Computed values

crystal & space group & experiment & method & result \\
\hline
RuTcMoSc & No. 216 & - & r2SCAN & magnetization M 0.00 μB/atom \\
KVI3 & P63/mmc & - & PBE & density 4.10 g/cm^3; decomposition energy (negative if stable) 38 meV/atom; E$_{coh}$ per atom 2.89 eV atom⁻¹ \\
InLiS$_2$ & No. 8 & - & r²SCANh & E$_f$ -1.14 eV atom⁻¹ \\
TiPbF$_6$ & No. 225 & - & r2SCAN & magnetization M 0.00 μB/atom \\
MoFe$_2$Na$_2$O$_5$ & No. 2 & - & r²SCAN+U & E$_f$ -1.76 eV atom⁻¹ \\
AlNaSiS$_4$ & No. 82 & - & r2SCAN & r2SCAN electronic dielectric constant 3.97 \\
MnI$_2$ & No. 164 & MnI2 (P-3m1): band gap = 4.4 eV (film, 1 layer, scanning tunnelling microscopy and spectroscopy) & r²SCAN+rVV10 & calculated direct gap E$_g$^dir 2.54 eV \\
InLi$_4$ & No. 166 & - & the RPA on formation and cohesion (on PBEsol's orbitals) & RPA atomization energy per atom 1.86 eV atom⁻¹ \\
InKBr$_3$ & No. 147 & - & r2SCAN & E$_f$ -1.40 eV atom⁻¹ \\
MgAcCsTe$_3$ & No. 63 & - & HSE06 & calculated direct gap E$_g$^dir 2.91 eV \\
Fe$_2$BaOS$_2$ & No. 59 & - & r²SCAN linear response, Monte Carlo & Néel point calculated by the linear-response method 341 K \\
V$_3$AlO$_6$ & No. 146 & - & r²SCAN+rVV10 & maximum local moment m$_{max}$ 1.46 μ_B; magnetization 0.00 T \\
AcLaCl$_6$ & No. 51 & - & r²SCAN+rVV10 & E$_f$ -2.88 eV atom⁻¹ \\
AgCrP2S6 & P2/c & optical gap = 1.32 eV (300 K, absorption onset from transmission and reflection) & r²SCAN+rVV10 & calculated band gap 1.51 eV \\
In$_2$IrRh & No. 123 & - & r2SCAN & density 13.13 g/cm^3; decomposition energy (negative if stable) 16 meV/atom; E$_{coh}$ per atom 4.68 eV atom⁻¹; density of states at the Fermi level 0.30 per eV per atom \\
TlLuZr3S8 & Cm & - & r²SCAN+rVV10 & calculated band gap 1.44 eV \\